1. LaPtInGa₂ (space group P4/nmm), Pt_La×, 30-atom simulation cell: r2SCAN DOS near E_F (about ±0.4 eV) 0.424 states/eV per atom
2. MgPb3S4 (space group R-3m): HSE06 calculated VBM–CBM gap 0.8 eV
3. NdP₅ (space group P2₁/m), (001)-oriented surface, 10.4 Å thick film: PBEsol average distance from each atom to its closest neighbor 2.307 Å, film thickness (nucleus to nucleus) 10.14 Å, shortest interatomic contact 2.206 Å
4. CaGeO₃ perovskite (space group Pnma), As_Ge, substitution level 1/8: r2SCAN+D3(BJ)-ATM energy of substitution 2.9 eV
5. HfV₂Ga₄ (space group I4/mmm), (101)-oriented surface, 4.0 Å thick film: PBEsol DOS near E_F (about ±0.2 eV) 0.905 states/eV per atom
6. MnS2O6F2 (space group P-3): HISS direction-averaged hole mass m_h (harmonic mean) 3.982 m0, maximum site-projected spin moment 4.498 μ_B
7. La₂Sc (space group R32), (10-10)-oriented surface, 5.3 Å thick film: r2SCAN work function 3.0 eV
8. 14H polytype of PbI₂, sheet, 3 layers thick: r2SCAN+rVV10 calculated direct band gap 2.739 eV; vs measured: PbI2 (R-3m): band gap = 2.98 eV (film, 1 layer, scanning tunnelling spectroscopy)